[r2SCAN, quasi-harmonic to first order] NiAs-type BaO in P63/mmc: mean linear thermal expansion coefficient at 300 K from r2SCAN = 16.0 ×10⁻⁶ K⁻¹, linear thermal expansivity α averaged from 300 K to 1000 K using the r2SCAN meta-GGA = 16.7 ×10⁻⁶ K⁻¹, average Grüneisen parameter at 300 K (r2SCAN) = 1.87, thermal pressure coefficient αK_T at 300 K calculated with r²SCAN = 3.49 MPa/K; vs experimental value: BaO (cubic, Fm-3m): linear thermal expansion coefficient = 17.8 10⁻⁶/K; BaO (rock salt, Fm-3m): Grüneisen parameter = 1.598 (296 K)
[r2SCAN, quasi-harmonic to first order] rhombohedral Co2Fe5 in R-3m: mean linear thermal expansion coefficient at 300 K from r2SCAN = 9.2 ×10⁻⁶ K⁻¹, linear thermal expansivity α averaged from 300 K to 1000 K using the r2SCAN meta-GGA = 9.9 ×10⁻⁶ K⁻¹, average Grüneisen parameter at 300 K (r2SCAN) = 1.62, thermal pressure coefficient αK_T at 300 K calculated with r²SCAN = 5.27 MPa/K
[r2SCAN, quasi-harmonic to first order] orthorhombic InLa2Te in Cmcm: mean linear thermal expansion coefficient at 300 K from r2SCAN = 11.5 ×10⁻⁶ K⁻¹, linear thermal expansivity α averaged from 300 K to 1000 K using the r2SCAN meta-GGA = 11.8 ×10⁻⁶ K⁻¹, average Grüneisen parameter at 300 K (r2SCAN) = 1.48, thermal pressure coefficient αK_T at 300 K calculated with r²SCAN = 1.81 MPa/K
[r2SCAN, quasi-harmonic to first order] orthorhombic MgO5Zr2 in Cmcm: mean linear thermal expansion coefficient at 300 K from r2SCAN = 5.9 ×10⁻⁶ K⁻¹, linear thermal expansivity α averaged from 300 K to 1000 K using the r2SCAN meta-GGA = 7.3 ×10⁻⁶ K⁻¹, average Grüneisen parameter at 300 K (r2SCAN) = 1.14, thermal pressure coefficient αK_T at 300 K calculated with r²SCAN = 2.66 MPa/K, αa (300 K, r2SCAN) = 4.4 ×10⁻⁶ K⁻¹, αb (300 K, r2SCAN) = 4.9 ×10⁻⁶ K⁻¹
[r2SCAN, quasi-harmonic to first order] orthorhombic BaCu2SnSe4 (copper barium tin selenide) in Ama2: mean linear thermal expansion coefficient at 300 K from r2SCAN = 15.4 ×10⁻⁶ K⁻¹, average Grüneisen parameter at 300 K (r2SCAN) = 1.22, thermal pressure coefficient αK_T at 300 K calculated with r²SCAN = 1.83 MPa/K, αa (300 K, r2SCAN) = 18.0 ×10⁻⁶ K⁻¹, αb (300 K, r2SCAN) = 18.0 ×10⁻⁶ K⁻¹, r²SCAN linear thermal expansion coefficient αc at 300 K = 10.1 ×10⁻⁶ K⁻¹
[r2SCAN, quasi-harmonic to first order] L12 Rh3Ta: mean linear thermal expansion coefficient at 300 K from r2SCAN = 7.48 ×10⁻⁶ K⁻¹, linear thermal expansivity α averaged from 300 K to 1000 K using the r2SCAN meta-GGA = 7.9 ×10⁻⁶ K⁻¹, average Grüneisen parameter at 300 K (r2SCAN) = 2.30, thermal pressure coefficient αK_T at 300 K calculated with r²SCAN = 6.33 MPa/K
[r2SCAN, quasi-harmonic to first order] HgZnSeS in R3m: mean linear thermal expansion coefficient at 300 K from r2SCAN = 6.1 ×10⁻⁶ K⁻¹, linear thermal expansivity α averaged from 300 K to 1000 K using the r2SCAN meta-GGA = 6.6 ×10⁻⁶ K⁻¹, average Grüneisen parameter at 300 K (r2SCAN) = 0.69, thermal pressure coefficient αK_T at 300 K calculated with r²SCAN = 1.10 MPa/K
[r2SCAN, quasi-harmonic to first order] triclinic Cs2Li2O4Ti in P-1: mean linear thermal expansion coefficient at 300 K from r2SCAN = 20.8 ×10⁻⁶ K⁻¹, average Grüneisen parameter at 300 K (r2SCAN) = 1.16, thermal pressure coefficient αK_T at 300 K calculated with r²SCAN = 2.24 MPa/K, αa (300 K, r2SCAN) = 30.9 ×10⁻⁶ K⁻¹, αb (300 K, r2SCAN) = 34.6 ×10⁻⁶ K⁻¹, r²SCAN linear thermal expansion coefficient αc at 300 K = -4.9 ×10⁻⁶ K⁻¹
[r2SCAN, quasi-harmonic to first order] hexagonal AlC2GaMo4 in P-6m2: mean linear thermal expansion coefficient at 300 K from r2SCAN = 7.5 ×10⁻⁶ K⁻¹, linear thermal expansivity α averaged from 300 K to 1000 K using the r2SCAN meta-GGA = 8.47 ×10⁻⁶ K⁻¹, average Grüneisen parameter at 300 K (r2SCAN) = 1.68, thermal pressure coefficient αK_T at 300 K calculated with r²SCAN = 4.44 MPa/K
[r2SCAN, quasi-harmonic to first order] chalcopyrite magnesium germanium phosphide: mean linear thermal expansion coefficient at 300 K from r2SCAN = 4.7 ×10⁻⁶ K⁻¹, linear thermal expansivity α averaged from 300 K to 1000 K using the r2SCAN meta-GGA = 5.6 ×10⁻⁶ K⁻¹, average Grüneisen parameter at 300 K (r2SCAN) = 0.60, thermal pressure coefficient αK_T at 300 K calculated with r²SCAN = 0.98 MPa/K, αa (300 K, r2SCAN) = 6.9 ×10⁻⁶ K⁻¹, αb (300 K, r2SCAN) = 6.9 ×10⁻⁶ K⁻¹
[r2SCAN, quasi-harmonic to first order] tetragonal Cu2Si2Th in I4/mmm: mean linear thermal expansion coefficient at 300 K from r2SCAN = 10.9 ×10⁻⁶ K⁻¹, linear thermal expansivity α averaged from 300 K to 1000 K using the r2SCAN meta-GGA = 11.6 ×10⁻⁶ K⁻¹, average Grüneisen parameter at 300 K (r2SCAN) = 1.92, thermal pressure coefficient αK_T at 300 K calculated with r²SCAN = 4.40 MPa/K
[r2SCAN, quasi-harmonic to first order] rhombohedral LaS8Ti4 in R-3m: mean linear thermal expansion coefficient at 300 K from r2SCAN = 10.8 ×10⁻⁶ K⁻¹, linear thermal expansivity α averaged from 300 K to 1000 K using the r2SCAN meta-GGA = 12.1 ×10⁻⁶ K⁻¹, average Grüneisen parameter at 300 K (r2SCAN) = 1.08, thermal pressure coefficient αK_T at 300 K calculated with r²SCAN = 1.87 MPa/K
[r2SCAN+rVV10, quasi-harmonic to first order] orthorhombic AlAs2K2Li in Ibam: mean linear thermal expansion coefficient at 300 K from r2SCAN = 21.0 ×10⁻⁶ K⁻¹, average Grüneisen parameter at 300 K (r2SCAN) = 1.17, thermal pressure coefficient αK_T at 300 K calculated with r²SCAN = 1.83 MPa/K
[r2SCAN, quasi-harmonic to first order] VO in Pmmn: mean linear thermal expansion coefficient at 300 K from r2SCAN = 8.1 ×10⁻⁶ K⁻¹, linear thermal expansivity α averaged from 300 K to 1000 K using the r2SCAN meta-GGA = 9.8 ×10⁻⁶ K⁻¹, average Grüneisen parameter at 300 K (r2SCAN) = 1.31, thermal pressure coefficient αK_T at 300 K calculated with r²SCAN = 4.38 MPa/K
[r2SCAN, quasi-harmonic to first order] monoclinic AsGeW in C2/m: mean linear thermal expansion coefficient at 300 K from r2SCAN = 6.5 ×10⁻⁶ K⁻¹, linear thermal expansivity α averaged from 300 K to 1000 K using the r2SCAN meta-GGA = 6.9 ×10⁻⁶ K⁻¹, average Grüneisen parameter at 300 K (r2SCAN) = 1.36, thermal pressure coefficient αK_T at 300 K calculated with r²SCAN = 3.12 MPa/K
[r2SCAN, quasi-harmonic to first order] orthorhombic SSc4Se3 in Cmmm: mean linear thermal expansion coefficient at 300 K from r2SCAN = 12.3 ×10⁻⁶ K⁻¹, linear thermal expansivity α averaged from 300 K to 1000 K using the r2SCAN meta-GGA = 13.2 ×10⁻⁶ K⁻¹, average Grüneisen parameter at 300 K (r2SCAN) = 1.66, thermal pressure coefficient αK_T at 300 K calculated with r²SCAN = 3.27 MPa/K
[r2SCAN, quasi-harmonic to first order] rhombohedral C2TaV2 in R-3m: mean linear thermal expansion coefficient at 300 K from r2SCAN = 5.27 ×10⁻⁶ K⁻¹, linear thermal expansivity α averaged from 300 K to 1000 K using the r2SCAN meta-GGA = 6.5 ×10⁻⁶ K⁻¹, average Grüneisen parameter at 300 K (r2SCAN) = 1.39, thermal pressure coefficient αK_T at 300 K calculated with r²SCAN = 3.90 MPa/K
[r2SCAN, quasi-harmonic to first order] yttrium gallium garnet (Y3Ga5O12): mean linear thermal expansion coefficient at 300 K from r2SCAN = 7.1 ×10⁻⁶ K⁻¹, linear thermal expansivity α averaged from 300 K to 1000 K using the r2SCAN meta-GGA = 8.5 ×10⁻⁶ K⁻¹, average Grüneisen parameter at 300 K (r2SCAN) = 1.35, thermal pressure coefficient αK_T at 300 K calculated with r²SCAN = 3.66 MPa/K; vs experimental value: linear thermal expansion coefficient = 4.5 10⁻⁶/K (garnet, single crystal, approximate literature average)
[r2SCAN, quasi-harmonic to first order] cubic Al2Ni6Y3 in Im-3m: mean linear thermal expansion coefficient at 300 K from r2SCAN = 11.86 ×10⁻⁶ K⁻¹, linear thermal expansivity α averaged from 300 K to 1000 K using the r2SCAN meta-GGA = 12.5 ×10⁻⁶ K⁻¹, average Grüneisen parameter at 300 K (r2SCAN) = 1.56, thermal pressure coefficient αK_T at 300 K calculated with r²SCAN = 3.82 MPa/K
[r2SCAN+rVV10, quasi-harmonic to first order] tetragonal As4BeGe2Zn in I-42m: mean linear thermal expansion coefficient at 300 K from r2SCAN = 6.8 ×10⁻⁶ K⁻¹, linear thermal expansivity α averaged from 300 K to 1000 K using the r2SCAN meta-GGA = 7.7 ×10⁻⁶ K⁻¹, average Grüneisen parameter at 300 K (r2SCAN) = 0.86, thermal pressure coefficient αK_T at 300 K calculated with r²SCAN = 1.52 MPa/K
[r2SCAN, quasi-harmonic to first order] SrV4O10 in P-1: mean linear thermal expansion coefficient at 300 K from r2SCAN = 6.5 ×10⁻⁶ K⁻¹, linear thermal expansivity α averaged from 300 K to 1000 K using the r2SCAN meta-GGA = 7.5 ×10⁻⁶ K⁻¹, average Grüneisen parameter at 300 K (r2SCAN) = 0.73, thermal pressure coefficient αK_T at 300 K calculated with r²SCAN = 1.74 MPa/K
[r2SCAN, quasi-harmonic to first order] hexagonal C5MoTi4 in P63/mmc: mean linear thermal expansion coefficient at 300 K from r2SCAN = 5.6 ×10⁻⁶ K⁻¹, linear thermal expansivity α averaged from 300 K to 1000 K using the r2SCAN meta-GGA = 7.09 ×10⁻⁶ K⁻¹, average Grüneisen parameter at 300 K (r2SCAN) = 1.66, thermal pressure coefficient αK_T at 300 K calculated with r²SCAN = 4.65 MPa/K
[r2SCAN, quasi-harmonic to first order] MnP-type MoAs in Pnma: mean linear thermal expansion coefficient at 300 K from r2SCAN = 8.4 ×10⁻⁶ K⁻¹, linear thermal expansivity α averaged from 300 K to 1000 K using the r2SCAN meta-GGA = 9.0 ×10⁻⁶ K⁻¹, average Grüneisen parameter at 300 K (r2SCAN) = 1.80, thermal pressure coefficient αK_T at 300 K calculated with r²SCAN = 4.31 MPa/K
[r2SCAN, quasi-harmonic to first order] Zn3Ta2O8 in C2/c: mean linear thermal expansion coefficient at 300 K from r2SCAN = 6.7 ×10⁻⁶ K⁻¹, linear thermal expansivity α averaged from 300 K to 1000 K using the r2SCAN meta-GGA = 7.9 ×10⁻⁶ K⁻¹, average Grüneisen parameter at 300 K (r2SCAN) = 1.03, thermal pressure coefficient αK_T at 300 K calculated with r²SCAN = 2.93 MPa/K
[r2SCAN, quasi-harmonic to first order] NiGeF6 in R-3: mean linear thermal expansion coefficient at 300 K from r2SCAN = 20.2 ×10⁻⁶ K⁻¹, average Grüneisen parameter at 300 K (r2SCAN) = 0.73, thermal pressure coefficient αK_T at 300 K calculated with r²SCAN = 2.08 MPa/K, αa (300 K, r2SCAN) = 28.1 ×10⁻⁶ K⁻¹, αb (300 K, r2SCAN) = 28.1 ×10⁻⁶ K⁻¹, r²SCAN linear thermal expansion coefficient αc at 300 K = 4.3 ×10⁻⁶ K⁻¹
[r2SCAN, quasi-harmonic to first order] MgAl2O4 spinel in Fd-3m: mean linear thermal expansion coefficient at 300 K from r2SCAN = 5.7 ×10⁻⁶ K⁻¹, linear thermal expansivity α averaged from 300 K to 1000 K using the r2SCAN meta-GGA = 7.8 ×10⁻⁶ K⁻¹, average Grüneisen parameter at 300 K (r2SCAN) = 1.15, thermal pressure coefficient αK_T at 300 K calculated with r²SCAN = 3.32 MPa/K; vs experimental value: linear thermal expansion coefficient = 7.6 10⁻⁶/K (spinel), Grüneisen parameter = 1.17 (300 K, resonant-sphere elastic moduli with measured thermal expansion)
[r2SCAN, quasi-harmonic to first order] monoclinic Cu6Sn5: mean linear thermal expansion coefficient at 300 K from r2SCAN = 17.8 ×10⁻⁶ K⁻¹, linear thermal expansivity α averaged from 300 K to 1000 K using the r2SCAN meta-GGA = 18.3 ×10⁻⁶ K⁻¹, average Grüneisen parameter at 300 K (r2SCAN) = 2.13, thermal pressure coefficient αK_T at 300 K calculated with r²SCAN = 4.85 MPa/K; vs experimental value: linear thermal expansion coefficient = 16.3 10⁻⁶/K (polycrystal, 293 K, push-rod dilatometry from -50 to 200 C)
[r2SCAN, quasi-harmonic to first order] orthorhombic magnesium germanium nitride: mean linear thermal expansion coefficient at 300 K from r2SCAN = 4.3 ×10⁻⁶ K⁻¹, linear thermal expansivity α averaged from 300 K to 1000 K using the r2SCAN meta-GGA = 6.0 ×10⁻⁶ K⁻¹, average Grüneisen parameter at 300 K (r2SCAN) = 0.84, thermal pressure coefficient αK_T at 300 K calculated with r²SCAN = 2.01 MPa/K
[r2SCAN, quasi-harmonic to first order] rhombohedral CoNiSi4 in R-3m: mean linear thermal expansion coefficient at 300 K from r2SCAN = 8.4 ×10⁻⁶ K⁻¹, linear thermal expansivity α averaged from 300 K to 1000 K using the r2SCAN meta-GGA = 9.54 ×10⁻⁶ K⁻¹, average Grüneisen parameter at 300 K (r2SCAN) = 1.68, thermal pressure coefficient αK_T at 300 K calculated with r²SCAN = 4.60 MPa/K
[r2SCAN, quasi-harmonic to first order] tetragonal LaP2Ru2 in I4/mmm: mean linear thermal expansion coefficient at 300 K from r2SCAN = 8.2 ×10⁻⁶ K⁻¹, linear thermal expansivity α averaged from 300 K to 1000 K using the r2SCAN meta-GGA = 8.8 ×10⁻⁶ K⁻¹, average Grüneisen parameter at 300 K (r2SCAN) = 1.303, thermal pressure coefficient αK_T at 300 K calculated with r²SCAN = 2.75 MPa/K
[r2SCAN, quasi-harmonic to first order] monoclinic aluminum niobate: mean linear thermal expansion coefficient at 300 K from r2SCAN = 3.5 ×10⁻⁶ K⁻¹, linear thermal expansivity α averaged from 300 K to 1000 K using the r2SCAN meta-GGA = 4.9 ×10⁻⁶ K⁻¹, average Grüneisen parameter at 300 K (r2SCAN) = 0.79, thermal pressure coefficient αK_T at 300 K calculated with r²SCAN = 1.95 MPa/K
[r2SCAN, quasi-harmonic to first order] antiperovskite AlCe3N in Pm-3m: mean linear thermal expansion coefficient at 300 K from r2SCAN = 8.97 ×10⁻⁶ K⁻¹, linear thermal expansivity α averaged from 300 K to 1000 K using the r2SCAN meta-GGA = 9.0 ×10⁻⁶ K⁻¹, average Grüneisen parameter at 300 K (r2SCAN) = 0.97, thermal pressure coefficient αK_T at 300 K calculated with r²SCAN = 1.62 MPa/K